DFT results

r2SCAN meta-GGA run on SrAgSi (P63/mmc) finished: formation energy = -0.36 eV per atom
BEEF-vdW run on rhombohedral AlNaSe₂ (R3̄m, #166) (remark: without LO-TO splitting) finished: highest zone-center phonon = 358 cm⁻¹
DFT (PBEsol) run on monoclinic Nb₂BaO₆ (C2/m, #12), -2.4% uniaxial strain along [001] finished: energy relative to the unstrained cell = 3.774 meV/atom, uniaxial stress, positive in tension = -3.361 GPa
DFT (PBEsol) run on ZnAl2O4 (Cmcm) finished: volume = 8.7 Å³ per atom; vs measured: ZnAl2O4 (Fd-3m): volume = 9.44 Å³/atom (diffraction)
HSE12s run on rhombohedral In₂B₃P₄As (R3m, #160) finished: density of states within about 0.2 eV of the Fermi level = 0.156 states/eV per atom
DFT (PBEsol) run on hexagonal InTi₅ (P6̄2m, #189), +1% biaxial strain in the (0001) plane, other dimensions held finished: density of states within about 0.2 eV of the Fermi level = 0.942 states/eV per atom, energy relative to the unstrained cell = 2.941 meV/atom, mean in-plane stress, positive in tension = 2.633 GPa
DFT (PBEsol) run on trigonal Rh₂MgCaGe₂ (P3̄m1, #164) finished: volume = 17.8 Å³ per atom
DFT (PBEsol) run on orthorhombic BiNi₆Sb (Cmmm, #65) finished: lowest optical phonon at the zone centre (negative if imaginary) = 66.25 cm⁻¹
GAM run on tetragonal In₂NaCsSi₂ (P4mm, #99) finished: lowest optical phonon at the zone centre (negative if imaginary) = 48.92 cm⁻¹
r2SCAN meta-GGA run on rhombohedral SnCsBr₃ (R3̄c, #167) finished: calculated band gap = 0.84 eV
r2SCAN meta-GGA run on monoclinic Cd₂Sn₂As₂BiSb (C2, #5), +2.4% uniaxial strain along [100] finished: energy relative to the unstrained cell = 2.641 meV/atom, uniaxial stress, positive in tension = 1.110 GPa
DFT-LDA run on orthorhombic ZnMg₃RbPAs₂ (Pmm2, #25), on the lattice of CsMg3ZnPAs2 finished: calculated smallest direct gap = 0.989 eV
PET-MAD-S 1.6 (machine-learned potential) run on rhombohedral ZnCaPH (R3̄m, #166) finished: elastic constant C44 = 45.84 GPa, Poisson's ratio (Hill average) = 0.180, longitudinal speed of sound in a polycrystal = 6.044 km/s, transverse speed of sound in a polycrystal = 3.774 km/s, elastic Debye temperature = 485.6 K
r2SCAN meta-GGA run on monoclinic Al₂RbCsS₄ (C2, #5) finished: volume = 30.1 Å³ per atom
r2SCAN meta-GGA run on orthorhombic In₂CrSbO₈ (Cmmm, #65), on the lattice of MoIn2SbO8 (remark: without LO-TO splitting) finished: highest zone-center phonon = 728 cm⁻¹
DFT (PBEsol) run on cubic Mo₂Ta (Fd3̄m, #227) finished: Drude plasma energy (mean over directions) = 4.034 eV, resistivity times mean free path, ρλ (mean over directions) = 9.706 10⁻¹⁶ Ω m², Poisson's ratio (Hill average) = 0.396, longitudinal speed of sound in a polycrystal = 5.119 km/s, transverse speed of sound in a polycrystal = 2.124 km/s, elastic Debye temperature = 280.4 K